DFT results

GGA-PBE run on Ni2TeCS2 (No. 4), -1% biaxial strain in the (001) plane finished: maximum first-shell bond length around carbon = 2.079 angstrom, strain along the (001) plane normal = 1.045 %
PW91 run on Hf2TiMoSi4 (No. 47), at 16 GPa finished: electronic DOS in a window of about ±0.2 eV centered on the Fermi energy = 0.572 states/eV per atom
SevenNet-l3i5 (machine-learned potential) run on LiZn13 (No. 226) finished: cell volume per atom = 16.3 Å3/atom
PBE+D3(BJ) run on TaWS2Se2 (No. 156), +3% biaxial strain in the (0001) plane, other dimensions held finished: calculated energy band gap = 0.00 eV
r²SCAN run on Ga4AsSb3 (No. 38) finished: ρ_calc = 5.462 g/cm³, mean nearest-neighbor separation = 2.562 angstrom, unit cell dimension a = 4.262 angstrom, cell parameter along the b axis = 8.523 angstrom, unit-cell edge length c = 12.04 angstrom, average Ga-site bond length (4 nearest neighbors) = 2.610 angstrom
r²SCAN run on Sr2SnPbO6 (No. 225) finished: unit cell dimension a = 8.300 angstrom, ρ_calc = 6.938 g/cm³, mean nearest-neighbor separation = 2.220 angstrom
EAM (force field) run on W4Mo3 (No. 42) (remark: without LO-TO splitting) finished: maximum zone-center phonon frequency (no LO-TO splitting) = 269 cm^-1
GGA-PBEsol run on PdRuCo8 (No. 10), -3% biaxial strain in the (010) plane finished: unit cell dimension a = 5.972 angstrom, cell parameter along the b axis = 2.589 angstrom, unit-cell edge length c = 7.241 angstrom, ρ_calc = 10.43 g/cm³, mean nearest-neighbor separation = 2.389 angstrom, minimum first-shell distance around Pd = 2.461 angstrom
PBE+D3 run on In3SbBi2 (No. 25), +2% biaxial strain in the (001) plane finished: average in-plane stress (σxx + σyy)/2 (tensile > 0) = 1.156 GPa
GGA-PBE run on Hf9W4Ni (P63/mmc) finished: largest single-site spin moment (m_max) = 0.000 μ_B
r²SCAN run on NbTaMo2 (No. 225), on the lattice of NbWMo2 finished: calculated energy band gap = 0.00 eV
MACE-MPA-0 (machine-learned potential) run on Pb3HfTi2O9 (Pmm2) finished: enthalpy of formation = -2.55 eV atom⁻¹
PET-OMAD-S (machine-learned potential) run on Cu2Cl3 (No. 167) finished: cell volume per atom = 17.4 Å3/atom
MACE-MPA-0 (machine-learned potential) run on Cu5Zn (No. 164), +2.4% biaxial strain in the (11-20) plane finished: strain energy Es = 9.291 meV atom⁻¹, average in-plane stress (σxx + σyy)/2 (tensile > 0) = 4.891 GPa
GGA-PBEsol run on ZrTiN2O (No. 8), +1.6% uniaxial strain along [100] finished: cell volume per atom = 10.9 Å3/atom
GGA-PBE run on HfTiN (No. 31), -0.8% uniaxial strain along [010] finished: cell volume per atom = 14.0 Å3/atom
GGA-PBEsol run on BiGaO3 (No. 140), at 9 GPa finished: calculated min. direct gap = 1.487 eV
PBE+D3(BJ) run on MoTiS4 (No. 164), +3% biaxial strain in the (0001) plane, other dimensions held finished: strain energy Es = 21.97 meV atom⁻¹, average in-plane stress (σxx + σyy)/2 (tensile > 0) = 6.598 GPa
LDA run on TiNbCo3Al3 (No. 166) finished: electronic DOS in a window of about ±0.2 eV centered on the Fermi energy = 0.659 states/eV per atom
SevenNet-l3i5 (machine-learned potential) run on pyrite-type platinum diphosphide finished: cell volume per atom = 15.9 Å3/atom [measured: volume = 15.40 Å³/atom (diffraction)]
GGA-PBE run on HfSnS4 (No. 65), -1.6% biaxial strain in the (001) plane finished: electronic DOS in a window of about ±0.2 eV centered on the Fermi energy = 0.121 states/eV per atom, strain energy Es = 4.405 meV atom⁻¹, average in-plane stress (σxx + σyy)/2 (tensile > 0) = -1.849 GPa
GFN1-xTB (tight binding) run on Sn2Si6C7Ge (P3m1), +2.4% biaxial strain in the (0001) plane, other dimensions held finished: electronic DOS in a window of about ±0.4 eV centered on the Fermi energy = 0.034 states/eV per atom, strain energy Es = 17.44 meV atom⁻¹, average in-plane stress (σxx + σyy)/2 (tensile > 0) = 8.572 GPa
r²SCAN run on InGa2Al2As5 (Cm) finished: conduction-band effective mass = 0.08 m0
SevenNet-0 (machine-learned potential) run on MnFe2 (No. 164), +0.75% biaxial strain in the (10-10) plane finished: strain energy Es = 0.497 meV atom⁻¹, average in-plane stress (σxx + σyy)/2 (tensile > 0) = 0.975 GPa